DFT results

Crystal; Space group; Case; Theory; Remark; Result; observed
Ti5CN4; I4/m; -; CHGNet 0.3.0 (machine-learned potential); -; volume 9.7 Å³ per atom; -
thortveitite-type Sc2Si2O7; -; ε_biax = -2% in the (001) plane; SevenNet-l3i5 (machine-learned potential); -; volume 11.6 Å³ per atom; unstrained Sc2Si2O7 (C2/m): volume 11.47 Å³/atom (diffraction)
SrSnO3; Pm-3m; external pressure of 10 GPa; PET-OMat-S (machine-learned potential); -; volume 13.1 Å³ per atom; SrSnO3 (Pnma) at ambient pressure: volume 13.13 Å³/atom (diffraction)
Ti4Ir7Ge6; Im-3m; -; PW91; doubtful: it includes the strain energy of another functional's geometry; energy of formation -0.57 eV per atom; -
VTi3Si4; Pmmm; ε_biax = +1% in the (001) plane; MACE-MPA-0 (machine-learned potential); -; "energy relative to the unstrained cell 1.371 meV/atom; mean in-plane stress, positive in tension 1.535 GPa"; -
CdBr2; -; sheet; PBE+D3(BJ); -; ionization potential 7.32 eV; -
Na8Ag6Ni2O9; P-3; -; r2SCAN meta-GGA; -; largest spin moment on one atom 1.640 μB; -
B2 NiMn; Pm-3m; external pressure of 16 GPa; DFT (PBE); -; volume 11.4 Å³ per atom; NiMn (Pm-3m) at ambient pressure: volume 13.23 Å³/atom (diffraction)
Ta2NbN3; P-6; ε_biax = +1% in the (10-10) plane; DFT (PBEsol); -; "lattice constant c 2.924 Å; density 12.09 g/cm³; mean distance to the nearest neighbour 2.076 Å; shortest distance from Nb to its first shell of neighbours 2.172 Å; longest distance from Nb to its first shell of neighbours 2.183 Å; strain normal to the (10-10) plane -0.691 %"; -
GeSb2Te4; R-3m; -; MACE-MPA-0 (machine-learned potential); -; volume 30.4 Å³ per atom; -
ordered Ge0.75Si0.25; P-4m2; under uniaxial strain of +1% in the [001] direction; r2SCAN meta-GGA; -; "energy relative to the unstrained cell 0.868 meV/atom; uniaxial stress, positive in tension 1.125 GPa"; -
GaN; P-6m2; -; vdW-DF2; doubtful: it relaxed to a cell whose proportions differ from the given one's by over 8%; theoretical band gap 0.85 eV; GaN (wurtzite, P63mc): band gap 3.4 eV (at Γ)
YInN2; R-3m; -; DFT (PBEsol); -; lowest optical phonon at the zone centre (negative if imaginary) 108.9 cm⁻¹; -
PbSnSeTe; R3m; external pressure of 3 GPa; DFT-LDA; -; volume 27.3 Å³ per atom; -
ordered Ga0.5Al0.5P; Cm; ε_biax = +2% in the (010) plane; DFT (PBE); -; "lattice constant a 20.57 Å; lattice constant b 3.847 Å; lattice constant c 6.517 Å; density 3.066 g/cm³; mean distance to the nearest neighbour 2.395 Å; shortest distance from Ga to its first shell of neighbours 2.397 Å"; -
ordered Sc0.5In0.5N; P3m1; -; LAK; doubtful; hole mass (harmonic mean over directions) 1.250 m_e; -
PtCoO2; R-3m; -; DFT (PBEsol); -; "lattice constant a 2.807 Å; lattice constant c 17.73 Å; density 11.77 g/cm³; mean distance to the nearest neighbour 1.912 Å"; a = 2.82, c = 17.8 Å (delafossite)
TiSeS; P-3m1; under uniaxial strain of -0.8% in the [11-20] direction; GFN1-xTB (tight binding); doubtful: it relaxed to a cell whose proportions differ from the given one's by over 8%; volume 18.1 Å³ per atom; -
LaB6; Pm-3m; -; r2SCAN meta-GGA; -; lowest optical phonon at the zone centre (negative if imaginary) 190.9 cm⁻¹; -
ordered In0.25Al0.75As0.25P0.75; Cm; -; DFT (PBEsol); -; energy of formation -0.44 eV per atom; -
NaLuZr2O6; Fm-3m; -; DFT (PBE); -; energy of formation -2.84 eV per atom; -
KBiHf2O6; Pmm2; -; r2SCAN meta-GGA; doubtful; hole mass (harmonic mean over directions) 1.701 m_e; -
PdCuAl2; P-3m1; -; DFT (PBEsol); -; theoretical band gap 0.00 eV; -
Ba2NbTiO6; P4/mmm; +5.4% shear, axes [100] and [001]; DFT (PBEsol); -; "density of states within about 0.2 eV of the Fermi level 0.199 states/eV per atom; energy relative to the unstrained cell 12.58 meV/atom; shear stress 5.700 GPa"; -